Calculated properties

Calculations on MoIr7 (space group No. 187) with PET-OMat-S (machine-learned potential) yield a shear modulus (Hill average) of 153.9 GPa, a Young's modulus (Hill average) of 399.3 GPa, an elastic constant C11 of 564.4 GPa, an elastic constant C12 of 205.1 GPa, an elastic constant C13 of 199.3 GPa and an elastic constant C33 of 614.5 GPa.
Calculations on MgLaAlO4 (space group No. 39) with r²SCAN yield a density of 4.592 g/cm³, a mean distance to the nearest neighbour of 1.900 Å, a lattice constant a of 5.215 Å, a lattice constant b of 5.568 Å, a lattice constant c of 12.66 Å and a mean distance from the Al site to its 4 nearest neighbours of 1.795 Å.
With CHGNet 0.3.0 (machine-learned potential), we obtain for cobalt digermanide (space group No. 64) (ε_[100] = -2%, uniaxial) an energy relative to the unstrained cell of 1.686 meV/atom and a uniaxial stress, positive in tension of -1.575 GPa.
Calculations on copper cobalt tin sulfide (space group No. 42) with HSE yield a largest spin moment on one atom of 2.402 μB.
With LDA, we obtain for Sr5N2Se2 (space group No. 12) (under 2 GPa) a mean electron effective mass of 0.22 m_e.
With vdW-DF-cx, we obtain for Ti2ZrCo3 (space group No. 123) (remark: doubtful: it includes the strain energy of another functional's geometry) a formation energy of -0.41 eV/atom.
With r²SCAN, we obtain for SrHg2Ga2 (space group No. 129) (+2% (110) biaxial strain, out-of-plane dimension fixed) an energy relative to the unstrained cell of 6.755 meV/atom and a mean in-plane stress, positive in tension of 2.260 GPa.
Calculations on WCr2PtC (space group No. 123) (-0.5% (001) biaxial strain) with PBEsol+SOC yield a net magnetic moment of 0.00 μB/atom.
With r2SCAN-L, we obtain for Mn3CoGa4 (space group No. 123) a density of states within about 0.2 eV of the Fermi level of 0.406 states/eV per atom, a spin polarisation near the Fermi level of -18.47 % and a largest spin moment on one atom of 2.629 μB.
With HSE, we obtain for Hg2Cd3Te5 (space group No. 160) (constrained to the Hg2Zn3Te5 lattice) a calculated smallest direct gap of 1.061 eV.
Calculations on φ-AgIn2 (space group No. 140) (ε_[110] = +1%, uniaxial) with r²SCAN (remark: doubtful: the k-mesh, or the interpolation on it, may be too coarse) yield an energy relative to the unstrained cell of -0.028 meV/atom and a uniaxial stress, positive in tension of 0.094 GPa.
With LDA, we obtain for hcp Co (space group P63/mmc) (spins parallel) a calculated band gap of 0.00 eV. When Co (P63/mmc) is measured, the band gap is 0 eV (a metal, no gap).
Calculations on C18H4Cl4N4S4 (space group No. 2) (under 1 GPa) with PET-MAD-S 1.6+D3(BJ) (machine-learned potential) yield a volume of 12.7 Å³/atom. Measurements on C18H4Cl4N4S4 (P-1) at ambient pressure find a volume of 13.47 Å³/atom (93 K, diffraction).
Calculations on Sn2PTeSe3 (space group C2) with r²SCAN yield a formation energy of -0.12 eV/atom.
Calculations on SrAuSn2 (space group Cmcm) (-2% uniaxial strain along [100]) with SevenNet-0 (machine-learned potential) yield a volume of 28.5 Å³/atom.
Calculations on Ta4MoRuC2N4 (space group No. 8) (+0.5% (001) biaxial strain) with r²SCAN yield a volume of 11.6 Å³/atom.
Calculations on MgHfNbAg (space group No. 99) with PET-MAD-S 1.6 (machine-learned potential) yield a bulk modulus of 92 GPa.
With GGA-PBEsol, we obtain for NbIr (space group P2/m) a reflectance at 589 nm of 57.16 %, a refractive index at 589 nm of 3.741, an extinction coefficient at 589 nm of 3.529, a refractive index at 193 nm of 1.381 and an extinction coefficient at 193 nm of 2.877.
Calculations on ZrIr2Pd (space group No. 123) with vdW-DF-cx yield a calculated band gap of 0.00 eV.
With r²SCAN, we obtain for Zr3Co2Ga3 (space group No. 189) a density of states within about 0.2 eV of the Fermi level of 0.521 states/eV per atom.
Calculations on α-mercury sulfide (-0.75% (11-20) biaxial strain) with rMS-RPBEl yield a calculated smallest direct gap of 1.942 eV. Measurements on unstrained HgS (cinnabar (alpha), P3121) find a band gap of 2.1 eV (direct).
Calculations on CoAu3In3Sn (space group No. 25) (ferromagnetically ordered) with GGA-PBEsol yield a volume of 19.4 Å³/atom.
With r²SCAN, we obtain for CsK2Cr3Te6 (space group C2/m) (spins ferromagnetic) a formation energy of -0.79 eV/atom.
With TPSS, we obtain for magnesium orthostannate (space group No. 12) a median energy of the optical transitions of 8.996 eV.